Calculated properties

ZnInAlTe4 [I-4] by optB88-vdW (remark: without LO-TO splitting) => highest optical phonon frequency at Γ 309 cm-1
SrNbNO$_2$ [I4cm], +1% uniaxial strain parallel to [110] by DFT (PBEsol) => lowest optical phonon frequency at Γ (imaginary shown as negative) 81.09 cm-1
Zr4GaSi [I422] by WC => ΔH$_f$ -0.66 eV/atom
Ta$_3$GeC [Cmcm] by DFT (PBEsol) => ΔH$_f$ -0.58 eV/atom
Mn$_2$CoGe [F-43m], +0.75% uniaxial strain parallel to [001] by PBEsol+SOC (remark: doubtful) => net spin moment 0.75 Bohr magnetons per atom; vs experiment: unstrained Mn2CoGe (F-43m): saturation moment per atom = 0.7475 μB (polycrystal, 5 K, SQUID)
ordered AlP$_{0.5}$As$_{0.25}$Sb$_{0.25}$ [I-42m] by DFT (PBEsol) (remark: doubtful) => direction-averaged optical dielectric constant 9.675, direction-averaged lattice contribution to the thermal conductivity at 300 K 29.34 W/(m K), κ$_{lat}$ ⊥ c at 300 K 31.83 W/(m K), lattice thermal conductivity in the c direction at 300 K 24.36 W/(m K), average lattice thermal conductivity of the isotopically pure crystal at 300 K 29.87 W/(m K), n$_∞$ (orientational average) 3.110
RbK4CuO2S [P4/mmm] by MACE-MPA-0 (machine-learned potential) => second-order elastic constant C$_{44}$ 3.16 GPa, Poisson's ratio (Voigt–Reuss–Hill average) 0.334, isotropic aggregate V$_P$ 3.666 km/s, isotropic aggregate V$_S$ 1.832 km/s, Debye temperature from elastic wave velocities 201.7 K
K$_3$AgBr$_3$I [Cm] by DFT (PBEsol) => Debye temperature from elastic wave velocities 135.4 K
SrB$_2$PtO$_6$ [R-3], at 4 gigapascals by DFT (PBEsol) => volume 11.1 Å³/atom
Sr4SnPbO8 [C2/m] by SG4 => calculated band gap 2.07 eV
BaLaCu$_2$Ge$_2$ [P-3m1] by PET-OMat-S (machine-learned potential) => incompressibility 57 GPa
In$_4$As$_2$NP [Cm] by DFT (PBEsol) => incompressibility 67 GPa
ordered NaBeSb$_{0.5}$As$_{0.5}$ [P-3m1], SL with (m, n) = (2, 2) by r2SCAN meta-GGA => volume 20.9 Å³/atom
Cu2MnZrSe4 [Fmm2] by HSE06 hybrid DFT => volume 24.2 Å³/atom
PtCu$_4$ [I4/m] by HSE06 hybrid DFT => volume 12.7 Å³/atom
Ca3MgO4 [Cmmm], +0.8% uniaxial strain along [001] by rigid-ion Morse (force field) => strain energy 0.360 meV per atom, σ$_{uniaxial}$ (tensile > 0) 1.129 GPa
orthorhombic SnS [Pnma], +2% uniaxial strain parallel to [001] by HSE06 hybrid DFT => calculated band gap 1.41 eV; vs experiment: unstrained SnS (orthorhombic, Pnma): band gap = 1.08 eV
Y$_2$IrSi [Amm2], +2% uniaxial strain parallel to [001] by PET-OMat-S (machine-learned potential) => strain energy 1.852 meV per atom, σ$_{uniaxial}$ (tensile > 0) 1.362 GPa
Cs$_3$OI [Pm-3m] by DFT-LDA => ΔH$_f$ -1.67 eV/atom
Ti2Ru6B [Fm-3m] by DFT (PBEsol) => incompressibility 272 GPa
ordered Mg$_{0.5}$Zn$_{0.5}$S$_{0.5}$Se$_{0.5}$ [R3m], -1.6% (10-10) biaxial strain by optB86b-vdW+U => strain energy 3.628 meV per atom, mean in-plane stress (negative in compression) -1.529 GPa
SnSi$_5$C$_6$ [C222] by GFN1-xTB (tight binding) => effective mass of electrons 0.42 m_0
K2GaCoO4 [Pm] by DFT (PBEsol) => incompressibility 39 GPa
Cr$_3$Ge [Pm-3m] by PBEsol+DMFT => calculated band gap 0.00 eV; vs experiment: Cr3Ge (A15, Pm-3n): band gap = 0 eV (a metal, no gap)
Ba2MgCa [Imm2] by PET-OMAD-S (machine-learned potential) => frequency of the highest optical mode at Γ in the computed cell 134.7 cm-1
LaScS2 [P4/mmm] by HSE06 hybrid DFT => DOS within ~0.2 eV of E$_F$ 0.525 states/eV per atom, average v$_F$ 6.901 10⁵ m/s, modulus of rigidity (Hill average) 39.66 GPa, VRH Young's modulus 104.0 GPa, second-order elastic constant C$_{11}$ 142.8 GPa, second-order elastic constant C$_{12}$ 102.1 GPa
GeSiC2 [R3m], at 15 GPa by HSE06 hybrid DFT => calculated band gap 0.97 eV
CdNbCu$_4$ [F-43m] by PBEsol+SOC => DOS within ~0.2 eV of E$_F$ 0.917 states/eV per atom
NbPt$_3$ [Pm-3m] by HSE06 hybrid DFT (remark: without LO-TO splitting) => highest optical phonon frequency at Γ 168 cm-1
Ba$_2$La$_2$O$_2$S$_3$ [C2/m] by DFT (PBEsol) => ΔH$_f$ -2.59 eV/atom
Cs$_2$NaP [P6$_3$/mmc] by rSCAN => volume 39.8 Å³/atom
BaYAgSe$_3$ [Cmcm] by DFT-LDA (remark: doubtful: it includes the strain energy of another functional's geometry) => ΔH$_f$ -1.58 eV/atom